First-principles data

RuLaC [P4/nmm]; PET-MAD-S 1.6 (machine-learned potential); bulk modulus: 97 GPa
GaAl$_{2}$P$_{2}$As [I$\bar{4}$m2]; GFN1-xTB (tight binding); bulk modulus: 68 GPa
SiGe [Pmma], -1.5% biaxial strain in the (001) plane; DFT-PBEsol; bulk modulus: 88 GPa
Au [Fm-3m]; DFT-r2SCAN; bulk modulus: 154 GPa [measured: bulk modulus = 166 GPa (approximate)]
PbSr$_{3}$Se$_{4}$ [Pm$\bar{3}$m]; DFT-PBEsol; bulk modulus: 47 GPa
SnOS [P2$_{1}$3]; DFT-PBEsol; bulk modulus: 108 GPa
In$_{3}$P$_{2}$Sb [I$\bar{4}$m2]; PET-OMAD-S (machine-learned potential); bulk modulus: 54 GPa
In$_{2}$NP [R3m]; PET-OMAD-S (machine-learned potential); bulk modulus: 86 GPa
ordered Mg$_{0.5}$Zn$_{0.5}$O [P$\bar{4}$m2], biaxial ε$_{∥}$ = -0.8%, (100) plane; DFT-PBEsol; bulk modulus: 137 GPa
Mg3Bi2 [C2/m]; DFT-PBEsol; bulk modulus: 40 GPa [measured: Mg3Bi2 (P-3m1): bulk modulus = 38.4 GPa (resonant ultrasound spectroscopy)]
AlB2-type zirconium diboride [P6/mmm]; DFT-PBEsol; bulk modulus: 251 GPa [measured: bulk modulus = 215 GPa (AlB2 type)]
NbTi$_{2}$HfN$_{4}$ [P$\bar{6}$m2]; DFT-PBEsol; bulk modulus: 296 GPa
MgGeN$_{2}$ (magnesium germanium nitride) [R$\bar{3}$m]; PET-MAD-S 1.6+D3(BJ) (machine-learned potential); bulk modulus: 216 GPa
Na2HI [P4/mmm]; DFT-PBEsol; bulk modulus: 17 GPa
rock-salt SrSe [Fm-3m], +2.25% shear strain between [001] and [110]; DFT-PBEsol; bulk modulus: 46 GPa [measured: unstrained SrSe (Fm-3m): bulk modulus = 45 GPa]
Ti2RuAl [P3m1]; DFT-PBEsol; bulk modulus: 142 GPa
Mo$_{2}$TiNb [Fm$\bar{3}$m]; PET-OMAD-S (machine-learned potential); bulk modulus: 180 GPa
ScTi3N4 [Pm-3m]; PET-OMAD-S (machine-learned potential); bulk modulus: 244 GPa
NbNaS$_{2}$ [P6$_{3}$/mmc]; PET-OMAD-S (machine-learned potential); bulk modulus: 77 GPa
InI (indium(I) iodide) [Cmcm]; DFT-PBEsol; bulk modulus: 21 GPa
Na4IF3 [Pm-3m]; PET-OMAD-S (machine-learned potential); bulk modulus: 29 GPa
IrRh [P4/mmm]; PET-OMAD-S (machine-learned potential); bulk modulus: 334 GPa
AlB3N4 [P-4m2], -2.25% biaxial strain in the (100) plane; DFT-PBEsol; bulk modulus: 369 GPa
MgZn2-type Os$_{2}$Sc; PET-OMAD-S (machine-learned potential); bulk modulus: 238 GPa